Task: estimate the r2SCAN result for Cs (Im-3m).
Answer: unit-cell parameter a 6.267 Å, volumetric mass density 1.793 g cm⁻³, mean NN distance 5.427 Å, shortest Cs–neighbor distance in the first coordination shell 5.427 Å and maximum distance from Cs to its first-shell neighbors 5.427 Å
Experimentally, it has a = 6.08 Å (bcc) and a density of 1.9 g/cm³ (bcc, 293 K).

Task: estimate the PBE result for TaNb₂V₂N₅ (R3m).
Answer: unit-cell parameter a 3.043 Å, lattice parameter c 37.37 Å, volumetric mass density 8.953 g cm⁻³, mean NN distance 2.138 Å, shortest Ta–neighbor distance in the first coordination shell 2.171 Å and maximum distance from Ta to its first-shell neighbors 2.174 Å

Q: What does PBE+D3(BJ) give for VReS₂Te₂ (P6̄m2) (+3% (0001) biaxial strain)?
A: The unit-cell parameter a is 3.359 Å, the lattice parameter c is 12.04 Å, the volumetric mass density is 7.857 g cm⁻³, the mean NN distance is 2.550 Å, the shortest V–neighbor distance in the first coordination shell is 2.393 Å and the maximum distance from V to its first-shell neighbors is 2.393 Å.

Task: estimate the PBEsol result for CrNaO2 (R-3m) (at 10 GPa).
Answer: unit-cell parameter a 2.922 Å, lattice parameter c 18.28 Å, volumetric mass density 3.941 g cm⁻³, mean NN distance 1.982 Å and Na-site bond length averaged over the 2 nearest neighbours 2.054 Å
As measured, CrNaO2 (CsCl2I type, R-3m) at ambient pressure has a = 2.96, c = 15.9 Å.

Q: What does PBEsol give for KNaGa₂Te₄ (I422) (uniaxially strained by +2% along [110])?
A: The unit-cell parameter a is 8.345 Å, the lattice parameter c is 6.826 Å, the volumetric mass density is 4.976 g cm⁻³, the mean NN distance is 2.842 Å, the shortest Ga–neighbor distance in the first coordination shell is 2.649 Å and the maximum distance from Ga to its first-shell neighbors is 2.657 Å.

Q: What does PBEsol give for Hf₂Zr₂Si₃Ge (Pm) (+1.2% (001) biaxial strain)?
A: The unit-cell parameter a is 5.337 Å, the lattice parameter b is 3.791 Å, the lattice parameter c is 7.385 Å, the volumetric mass density is 8.296 g cm⁻³, the mean NN distance is 2.599 Å and the shortest Zr–neighbor distance in the first coordination shell is 2.695 Å.

Q: What does PBE give for LiSbTe₂ (R3̄m) (-3% (0001) biaxial strain)?
A: The unit-cell parameter a is 4.211 Å, the lattice parameter c is 21.65 Å, the volumetric mass density is 5.751 g cm⁻³, the mean NN distance is 3.008 Å, the shortest Sb–neighbor distance in the first coordination shell is 3.069 Å and the maximum distance from Sb to its first-shell neighbors is 3.069 Å.

Q: What does PBE+U give for Eu₃Rh₂Si₂ (Pbcm)?
A: The unit-cell parameter a is 6.032 Å, the lattice parameter b is 7.897 Å and the lattice parameter c is 13.56 Å.

Task: estimate the PBEsol result for Li₂AgIn (F4̄3m).
Answer: unit-cell parameter a 6.483 Å, volumetric mass density 5.768 g cm⁻³ and mean NN distance 2.807 Å
In the lab, Li2AgIn (F-43m) shows a = 6.572 Å (diffraction).

Q: What does PBEsol give for Sc₅InN₆ (C2/m) (+1% (001) biaxial strain)?
A: The unit-cell parameter a is 16.65 Å, the lattice parameter b is 3.219 Å, the lattice parameter c is 5.487 Å, the volumetric mass density is 5.081 g cm⁻³, the mean NN distance is 2.219 Å and the shortest Sc–neighbor distance in the first coordination shell is 2.185 Å.

Task: estimate the PBE result for V4Ni8CuB2 (I-42m).
Answer: unit-cell parameter a 9.192 Å and lattice parameter c 4.045 Å

Task: estimate the PBE result for Pb₄S₂SeTe (P2/m) (-1% (001) biaxial strain).
Answer: unit-cell parameter a 7.517 Å, lattice parameter b 4.341 Å, lattice parameter c 7.660 Å, volumetric mass density 7.731 g cm⁻³, mean NN distance 3.039 Å and shortest Pb–neighbor distance in the first coordination shell 2.986 Å

Task: estimate the PBE result for B2 CoGa.
Answer: unit-cell parameter a 2.883 Å, volumetric mass density 8.914 g cm⁻³ and mean NN distance 2.497 Å
Experimentally, it has a = 2.88 Å (CsCl type).

Q: What does PBEsol give for ordered Ge₀.₂₅Si₀.₇₅C (P3m1) (uniaxially strained by +0.75% along [0001])?
A: The unit-cell parameter a is 3.112 Å, the lattice parameter c is 10.27 Å, the volumetric mass density is 3.949 g cm⁻³, the mean NN distance is 1.901 Å, the shortest C–neighbor distance in the first coordination shell is 1.884 Å and the maximum distance from C to its first-shell neighbors is 2.002 Å.

Task: estimate the PBE result for MnSnBi (Fmmm) (-2.25% (010) biaxial strain).
Answer: unit-cell parameter a 5.492 Å, lattice parameter b 9.978 Å, lattice parameter c 9.654 Å, volumetric mass density 9.607 g cm⁻³, mean NN distance 2.876 Å and shortest Mn–neighbor distance in the first coordination shell 2.746 Å

Task: estimate the PBE result for VCoSn (P-62c).
Answer: unit-cell parameter a 6.941 Å and lattice parameter c 6.544 Å

Task: estimate the PBEsol result for ordered K₀.₅Li₀.₅Te (P6₃/mmc).
Answer: unit-cell parameter a 4.885 Å, lattice parameter c 13.16 Å, volumetric mass density 3.679 g cm⁻³, mean NN distance 3.018 Å, shortest Li–neighbor distance in the first coordination shell 3.141 Å and maximum distance from Li to its first-shell neighbors 3.141 Å

Q: What does LDA give for SnSi11 (R3)?
A: The unit-cell parameter a is 6.687 Å, the lattice parameter c is 19.16 Å, the volumetric mass density is 2.871 g cm⁻³, the mean NN distance is 2.351 Å, the shortest Sn–neighbor distance in the first coordination shell is 2.530 Å and the maximum distance from Sn to its first-shell neighbors is 2.531 Å.

Task: estimate the PBE+D3(BJ) result for Zr₅AsPTe₄ (R3m) (+2% (0001) biaxial strain).
Answer: unit-cell parameter a 3.869 Å, lattice parameter c 59.86 Å, volumetric mass density 6.884 g cm⁻³, mean NN distance 2.759 Å, shortest Zr–neighbor distance in the first coordination shell 2.595 Å and maximum distance from Zr to its first-shell neighbors 2.972 Å

Task: estimate the r2SCAN result for Si2CGe (P-4m2) (+2% uniaxial strain along [110]).
Answer: unit-cell parameter a 3.512 Å, lattice parameter c 9.880 Å, volumetric mass density 3.838 g cm⁻³, mean NN distance 2.116 Å, shortest Ge–neighbor distance in the first coordination shell 2.295 Å and maximum distance from Ge to its first-shell neighbors 2.308 Å

Task: estimate the PBE result for SnWS₄ (Imma) (+0.5% (001) biaxial strain).
Answer: unit-cell parameter a 6.810 Å, lattice parameter b 7.816 Å, lattice parameter c 10.81 Å, volumetric mass density 4.975 g cm⁻³, mean NN distance 2.447 Å and shortest S–neighbor distance in the first coordination shell 2.377 Å

Task: estimate the PBE result for L10 AuCu (at 3 gigapascals).
Answer: unit-cell parameter a 2.858 Å, lattice parameter c 3.599 Å, volumetric mass density 14.71 g cm⁻³, mean NN distance 2.706 Å, shortest Au–neighbor distance in the first coordination shell 2.706 Å and maximum distance from Au to its first-shell neighbors 2.858 Å
In experiments on AuCu (tetra-auricupride, P4/mmm) at ambient pressure, the density is 15.03 g/cm³. In experiments on AuCu (P4/mmm) at ambient pressure, a = 2.8, c = 3.67 Å (diffraction).

Task: estimate the PBE+U result for MnFe2B2O6 (Pnnm).
Answer: unit-cell parameter a 4.651 Å, lattice parameter b 5.701 Å and lattice parameter c 8.631 Å

Q: What does PBE give for Cu2InAlSe4 (P-3m1) (+0.75% uniaxial strain along [11-20])?
A: The unit-cell parameter a is 3.951 Å, the lattice parameter c is 14.75 Å, the volumetric mass density is 4.843 g cm⁻³, the mean NN distance is 2.376 Å, the shortest Al–neighbor distance in the first coordination shell is 2.624 Å and the maximum distance from Al to its first-shell neighbors is 2.642 Å.